Ta₂VFe [P4/mmm]
functional: PBEsol
net magnetic moment: 0.05 μB/atom

Fe8Co2Si [C2/m], (100) surface, 20.6 Å film
functional: HISS
net magnetic moment: 2.42 μB/atom

Nb6Mn5Ru [Immm], (001) surface, 6.5 Å film
functional: PBEsol+SOC
net magnetic moment: 0.39 μB/atom

Pt₄NiCu₅, slab model of the (100) surface, about 13 Å thick, orientation given in the ordered crystal's axes, with silver in place of the outermost copper
functional: BLYP
net magnetic moment: 0.11 μB/atom

VS₂ (vanadium disulfide) [Cmce], 2D sheet, 3L
functional: rev-vdW-DF2
net magnetic moment: 0.26 μB/atom

FeCo2Pt [I-4m2], (100) surface, 7.2 Å film
functional: HSE06
net magnetic moment: 1.90 μB/atom

Mn₂Pd₆Ag [C2/m]
functional: r²SCAN+rVV10
remark: not the ground state
net magnetic moment: 1.09 μB/atom

MgCu₃O₄ [Cmmm]
functional: HSE06
net magnetic moment: 0.38 μB/atom

MgPt₄Ni₂Pd₂ [Imm2]
functional: r2SCAN
net magnetic moment: 0.32 μB/atom

KMnF₃ (potassium manganese fluoride), slab model of the (100) surface, approx. thickness 9 Å, Cl instead of the outermost F
functional: HSE12
net magnetic moment: 1.00 μB/atom

FePd6Zn5 [C2/m], (100) surface, 6.5 Å film
functional: PBEsol+SOC
net magnetic moment: 0.30 μB/atom

Fe4CoPt3 [I4/mmm]
functional: r2SCAN
net magnetic moment: 1.93 μB/atom

Ta₂Fe₃Ga [P6₃/mmc], (10-10) surface plane, 4.2 Å thick layer
functional: r2SCAN
net magnetic moment: 1.18 μB/atom

Cr2Rh3Zn [P4/mmm], (101) surface, 11.3 Å film
functional: v2-sregTM
remark: doubtful
net magnetic moment: 0.45 μB/atom

NaCrSe2 [R3m]
functional: LDA
net magnetic moment: 0.75 μB/atom
observed: NaCrSe2 (R-3m): saturation moment per atom 0.75 μB (single crystal, in a saturating field, 2 K, SQUID magnetometry)

YFe2GeP [I4mm], (100) surface, 5.8 Å film
functional: PBEsol
remark: doubtful
net magnetic moment: 0.31 μB/atom